Simulation summary

r2SCAN gives Ti8MnWCo2 (C2/m, #12) (applied [100]–[010] shear of +3%) a mean density of states in a window of roughly ±0.4 eV centred on E_F of 1.202 states/eV per atom, an elastic strain energy of 3.640 meV atom⁻¹ and a shear stress τ of 2.658 GPa. HSE06 predicts that Cs2SiF6 (Fm-3m, #225) ((111)-plane biaxial strain: -2%) has a calculated E_g^dir of 9.194 eV, an elastic strain energy of 1.345 meV atom⁻¹ and an average in-plane stress (σ_xx + σ_yy)/2 (tensile > 0) of -0.550 GPa. HSE06 gives Ba2FeTaO6 (P4/mmm, #123) (lattice fixed to that of Sr2FeTaO6) a magnetic moment of 0.50 μ_B/atom. r2SCAN predicts that Pt4NiCd (P4/mmm) has a mean atomic volume of 15.1 A^3/atom. rVV10 predicts that CH7N7O4 (Pc) (+0.75% biaxial strain in the (001) plane) has a mean atomic volume of 9.1 A^3/atom. In experiments on unstrained CH7N7O4 (Pc), the volume is 9.59 Å³/atom (293 K, diffraction). SOGGA gives MoPt5Cu4 (P4/mmm, #123) a mean density of states in a window of roughly ±0.2 eV centred on E_F of 0.807 states/eV per atom. SevenNet-0+D3(BJ) (machine-learned potential) predicts that C2H2N6O4 (P2_1/c, #14) (remark: doubtful: it relaxed to a cell whose proportions differ from the given one's by over 8%; without LO-TO splitting) has a highest-frequency Γ mode without LO–TO splitting of 3061 cm^-1. SevenNet-0 (machine-learned potential) predicts that Ta5BSn3 (P63/mcm) has a mean atomic volume of 17.9 A^3/atom. HSE06 gives Ca2RuAu3O6 (C2/m, #12) a magnetic moment of 0.25 μ_B/atom. r2SCAN predicts that CdPbTeO6 (P312, #149) has a mean atomic volume of 13.0 A^3/atom. SCAN+rVV10 gives Ni6PtGe4 (P3m1, #156) (applied [11-20]–[0001] shear of +1.5%) a calculated energy gap of 0.00 eV. PBEsol predicts that ScIrCoSn (F-43m) has a mean density of states in a window of roughly ±0.2 eV centred on E_F of 0.329 states/eV per atom, a Fermi velocity averaged over the Fermi surface of 4.837 10⁵ m/s, a DOS spin polarization near E_F of 78.98 %, a VRH shear modulus G of 72.29 GPa, a modulus of elasticity (Hill average) of 190.7 GPa and a C11 of 238.2 GPa.